Simulation summary

## Fe5Ni intermetallic (Cmmm, orthorhombic)
GGA-PBEsol results
DOS within ~0.2 eV of EF: 1.042 states/eV per atom
near-EF spin polarization: 14.14 %
largest single-site spin moment (m_max): 2.342 μ_B

## HfTiVN3 (Imm2), (010) surface, 6.5 Å film
GGA-PBE results
DOS within ~0.2 eV of EF: 0.537 states/eV per atom

## Nb3CN2 (P-6m2, hexagonal), neutral V_N, 24-atom simulation cell, with respect to the elemental phases
r2SCAN+D3(BJ) results
formation energy: 4.25 eV

## hafnium tantalum aluminum carbide HfTaAlC (P-3m1, trigonal), neutral Al_Ta, 32-atom host supercell
DFT-LDA results
DOS within ~0.4 eV of EF: 0.345 states/eV per atom

## CdZn2SSe2 (P1, triclinic)
PBE0 results
calculated band gap: 2.89 eV

## molybdenum(VI) oxide, P_O (site 1 of 3) in a sheet, P doping level: 8.33%
GGA-PBEsol results
net spin magnetic moment per cell: 1 μ_B
largest single-site spin moment (m_max): 0.286 μ_B

## AgO4I (I-42m), (110) surface, 3.7 Å film
GGA-PBE results
ionisation energy: 7.14 eV

## tungsten molybdenum oxide WMoO6 (Pm, monoclinic), atomically thin sheet, 2 monolayers
r2SCAN meta-GGA results
calculated band gap: 1.01 eV

## cadmium chloride (R-3m, rhombohedral)
PBEsol+D3(BJ) results
calculated minimum direct energy gap: 3.542 eV
experimental value: band gap = 6.4 eV (single crystal, near-normal-incidence reflectance)

## I-Cu2WS4 (I-42m), sheet, 1 layer
PBE+D3(BJ) results
ionisation energy: 5.66 eV

## ZrSiC2(11-20) surface (P3m1, trigonal), 5.0 Å thin film
PET-OMAD-S (machine-learned potential) results
surface energy: 1.66 J/m2

## m-hafnia(0 0 1) surface, 10.5 Å thin film
HSE06 hybrid DFT results
remark: doubtful: the cells may differ in a second way, such as a distortion that only some of them made, so their differences needn't come from the stated change
E_vac − E_CBM: 2.48 eV
experimental value: HfO2 (phase not stated): electron affinity = 2.5 eV

## wurtzite ZnTe (P63mc), (11-20) surface, 6.4 Å film
GGA-PBEsol results
ionisation energy: 5.47 eV
experimental value: ZnTe (phase not stated): ionisation energy = 5.76 eV (photothreshold)

## cadmium tin arsenide(11-20) surface (R-3m, rhombohedral), 4.0 Å thin film
DFT-LDA results
surface energy: 0.61 J/m2

## PdCdO3 (Cc), (010) surface, 21.3 Å film
SevenNet-l3i5+D3(BJ) (machine-learned potential) results
surface energy: 0.61 J/m2

## Ga2S2Se (Cc, monoclinic), neutral Ga_i, 30-atom simulation cell, with respect to the elemental phases
GGA-PBE results
remark: doubtful: it includes the strain energy of another functional's geometry
formation energy: 2.18 eV